First-principles data

When γ-tellurium(IV) oxide (-1.2% axial strain in the [100] direction) is calculated with DFT-PBEsol (remark: without LO-TO splitting), the highest-frequency Γ mode without LO–TO splitting is 776 cm⁻¹. Experiment gives TeO2 (P41212) a highest zone-centre phonon of 786 cm⁻¹ (at 85 K, by Raman scattering, on a single crystal). When LaCo2B2 (space group I4/mmm) (-2% biaxial strain parallel to (001)) is calculated with DFT-PBEsol, the bulk resistivity at room temperature is 19.2 μΩ cm. As measured, unstrained LaCo2B2 (I4/mmm) has a resistivity of 70 μΩ cm (polycrystal, 300 K, DC four-probe). We ran hybrid DFT (HSE06) on Cs2NaAsF6 (space group Fm-3m) and found that its calculated electronic band gap is 5.94 eV. When rock salt lead monotelluride (under uniaxial strain of +2.25% in the [110] direction, other dimensions fixed) is calculated with DFT (r2SCAN), the energy relative to the unstrained structure is 3.957 meV atom⁻¹ and the uniaxial stress (+ tensile, − compressive) is 1.583 GPa. When PbSi4C (space group Imm2) (-1.2% axial strain in the [010] direction) is calculated with HISS, the density of electronic states g(E) within roughly 0.2 eV on either side of the Fermi level is 0.217 states/eV per atom, the energy relative to the unstrained structure is 1.174 meV atom⁻¹ and the uniaxial stress (+ tensile, − compressive) is -1.631 GPa. We ran B1WC on GaAl5As6 (space group P-4m2) (on the lattice of GaAl5P6) and found that its calculated electronic band gap is 1.93 eV. We ran DFT (LDA) on Sr2Pb4Sb3As (space group Cm) (remark: doubtful: the gap is so narrow that the bands may be crossed or inverted) and found that its calculated smallest direct gap is 0.208 eV. When Li2GeSe3 (space group Imm2) is calculated with DFT-PBEsol, the m_e* is 0.33 mₑ. We ran DFT-PBEsol on Cd5SSeTe3 (space group R3m) (-1.6% axial strain in the [0001] direction) and found that its mean atomic volume is 30.7 Å^3/atom. When TaMoZn4 (space group F-43m) is calculated with revTPSS, the density of electronic states g(E) within roughly 0.2 eV on either side of the Fermi level is 0.416 states/eV per atom. When TiTaCo2Si2 (space group Amm2) is calculated with rev-vdW-DF2, the mean atomic volume is 13.1 Å^3/atom. When CaNi (space group P63/mmc) is calculated with SevenNet-0 (machine-learned potential), the E_form is -0.12 eV per atom. We ran DFT-PBEsol on CaMgPd2Ge2 (space group P-3m1) and found that its calculated electronic band gap is 0.00 eV. We ran HISS on Sc2NbVO7 (space group Cm) and found that its calculated electronic band gap is 4.29 eV. We ran r2SCAN+D3(BJ) on Ba2LuBiO6 (space group Fm-3m) and found that its average ε_∞ is 4.554, its n_avg (long-wavelength limit, mean over directions) is 2.134 and its birefringence n_∥ − n_⊥ relative to the optic axis is 0.000. When NbCu4 (space group I4/m) is calculated with AM05, the density of electronic states g(E) within roughly 0.2 eV on either side of the Fermi level is 0.665 states/eV per atom. We ran DFT-PBEsol on Fr2Li3I2Br3 (space group C2/m) and found that its average ε_∞ is 3.267 and its n_avg (long-wavelength limit, mean over directions) is 1.807. We ran SevenNet-l3i5 (machine-learned potential) on Rb2CaI3Cl (space group Immm) and found that its compression modulus is 13 GPa. When delafossite silver aluminium oxide (space group R-3m) (+1.6% biaxial strain parallel to (10-10)) is calculated with DFT-PBEsol, the lowest optical-branch frequency at the BZ center (negative for an imaginary mode) is 101.5 cm⁻¹, the average ε_∞ is 6.067 and the n_avg (long-wavelength limit, mean over directions) is 2.463. We ran DFT (r2SCAN) on hexagonal zinc monosulfide (shear strain of +0.75% between the [0001] and [1-100] directions) and found that its energy relative to the unstrained structure is 0.101 meV atom⁻¹ and its shear stress is 0.222 GPa. When Cu3CdZn2O6 (space group P3m1) is calculated with MACE-MPA-0 (machine-learned potential), the mean atomic volume is 12.7 Å^3/atom. We ran HSE03 on RbLi2ScAs2 (space group P-3m1) (same cell size and shape as RbLi2ScSb2) and found that its calculated smallest direct gap is 1.360 eV. When PdCoO2 delafossite (shear strain of +1.2% between the [11-20] and [1-100] directions) is calculated with v2-sregTM, the density of electronic states g(E) within roughly 0.2 eV on either side of the Fermi level is 0.142 states/eV per atom. When InSb2GaAlAs5 (space group Cm) is calculated with DFT-PBEsol (remark: doubtful: the cell and its end members may not have kept one structure), the ΔH_mix relative to In3GaAlAs5 (Cm) and Sb3GaAlAs5 (Cm) is 103.8 meV atom⁻¹.